First-principles data

Calculations on GeSi7 (space group Pmm2) (+4.5% shear strain between [100] and [010]) with AM05 (remark: without LO-TO splitting) yield a highest Γ-point phonon frequency of 502 cm⁻¹. With PBEsol, we obtain for BiSnCu<sub>2</sub> (space group P-6m2, No. 187) (remark: without LO-TO splitting) a highest Γ-point phonon frequency of 210 cm⁻¹. Calculations on In<sub>3</sub>YTe<sub>4</sub> (space group I422, No. 97) with SevenNet-0 (machine-learned potential) (remark: without LO-TO splitting) yield a highest Γ-point phonon frequency of 133 cm⁻¹. Calculations on BaSi2 (space group P6/mmm) (at 1.5 GPa) with PBEsol (remark: without LO-TO splitting) yield a highest Γ-point phonon frequency of 454 cm⁻¹. Experimentally, BaSi2 (orthorhombic, Pnma) has a highest zone-centre phonon of 486 cm⁻¹ (film, Raman microscopy). With MACE-MPA-0 (machine-learned potential), we obtain for TiCa<sub>2</sub>GeO<sub>6</sub> (space group R3, No. 146) (remark: without LO-TO splitting) a highest Γ-point phonon frequency of 668 cm⁻¹. With LDA, we obtain for ScAgO<sub>2</sub> (space group R-3m, No. 166) (remark: without LO-TO splitting) a highest Γ-point phonon frequency of 535 cm⁻¹. Calculations on ScGaN2 (space group R-3m) with PBEsol (remark: without LO-TO splitting) yield a highest Γ-point phonon frequency of 638 cm⁻¹. Calculations on diniobium carbide (Nb<sub>2</sub>C) (space group P-3m1, No. 164) (+1% biaxial strain parallel to (0001), zero out-of-plane strain) with MACE-MPA-0 (machine-learned potential) (remark: without LO-TO splitting) yield a highest Γ-point phonon frequency of 525 cm⁻¹. Calculations on normal spinel magnesium orthostannate with rigid-ion Morse (force field) (remark: without LO-TO splitting) yield a highest Γ-point phonon frequency of 829 cm⁻¹. With PET-OMAD-S+D3(BJ) (machine-learned potential), we obtain for ordered Sn<sub>1.5</sub>Ge<sub>0.5</sub>SiN<sub>4</sub> (space group Pm, No. 6) (remark: without LO-TO splitting) a highest Γ-point phonon frequency of 982 cm⁻¹. With r²SCAN, we obtain for wurtzite aluminum nitride (space group P6<sub>3</sub>mc, No. 186) (remark: without LO-TO splitting) a highest Γ-point phonon frequency of 740 cm⁻¹. In the lab, AlN (F-43m) shows a highest zone-centre phonon of 646 cm⁻¹ (film, infrared spectroscopic ellipsometry). Calculations on 3R-MoSSe (space group R3m, No. 160) (+2% biaxial strain parallel to (0001), zero out-of-plane strain) with PBE+D3(BJ) (remark: without LO-TO splitting) yield a highest Γ-point phonon frequency of 425 cm⁻¹. As measured, MoSSe (P3m1) has a highest zone-centre phonon of 442 cm⁻¹ (film, 1 layer, 10 K, Raman). Calculations on ordered AlP<sub>0.25</sub>As<sub>0.5</sub>Sb<sub>0.25</sub> (space group I-42m, No. 121) with GFN1-xTB (tight binding) (remark: without LO-TO splitting) yield a highest Γ-point phonon frequency of 416 cm⁻¹. Calculations on ordered Hf<sub>0.5</sub>Ti<sub>0.5</sub>S<sub>2</sub> (space group P2/m, No. 10) with SevenNet-0+D3(BJ) (machine-learned potential) (remark: without LO-TO splitting) yield a highest Γ-point phonon frequency of 339 cm⁻¹. Calculations on ordered MoSe<sub>0.25</sub>S<sub>1.75</sub> (space group Cm, No. 8) with GFN1-xTB (tight binding) (remark: doubtful: it relaxed to a cell whose proportions differ from the given one's by over 8%; without LO-TO splitting) yield a highest Γ-point phonon frequency of 402 cm⁻¹. Calculations on 2H-SiC (space group P63mc) (-1.5% biaxial strain in the (0001) plane) with PBE (remark: without LO-TO splitting) yield a highest Γ-point phonon frequency of 827 cm⁻¹. In the lab, unstrained SiC (3C (zinc blende), F-43m) shows a highest zone-centre phonon of 797.5 cm⁻¹ (292 K, FTIR reflectance). Calculations on CaAgGe (space group P-62m) with PET-OMAD-S (machine-learned potential) (remark: without LO-TO splitting) yield a highest Γ-point phonon frequency of 218 cm⁻¹. Calculations on GaTh<sub>2</sub> (space group I4/mcm, No. 140) with PET-MAD-S 1.6 (machine-learned potential) (remark: without LO-TO splitting) yield a highest Γ-point phonon frequency of 155 cm⁻¹. With SevenNet-l3i5 (machine-learned potential), we obtain for CdPbSe<sub>2</sub> (space group R-3m, No. 166) (remark: without LO-TO splitting) a highest Γ-point phonon frequency of 149 cm⁻¹. With r²SCAN+D3(BJ), we obtain for a two-dimensional crystal of WSeTe (biaxial in-plane strain ε = +2%) (remark: without LO-TO splitting) a highest Γ-point phonon frequency of 278 cm⁻¹. Calculations on 1T-tantalum diselenide with LDA (remark: without LO-TO splitting) yield a highest Γ-point phonon frequency of 271 cm⁻¹. With PBEsol, we obtain for CuLuS<sub>2</sub> (space group P3m1, No. 156) (remark: without LO-TO splitting) a highest Γ-point phonon frequency of 349 cm⁻¹. With CHGNet 0.3.0 (machine-learned potential), we obtain for HfCa<sub>2</sub>GeO<sub>6</sub> (space group P4/mmm, No. 123) (remark: without LO-TO splitting) a highest Γ-point phonon frequency of 819 cm⁻¹. With PBEsol, we obtain for zinc blende Si<sub>0.5</sub>Ge<sub>0.5</sub> (biaxially strained by -2.25% in the (001) plane) (remark: without LO-TO splitting) a highest Γ-point phonon frequency of 424 cm⁻¹. In experiments on Si0.5Ge0.5 (diamond-type random alloy, Fd-3m), the highest zone-centre phonon is 490 cm⁻¹ (film, 300 K, Raman scattering).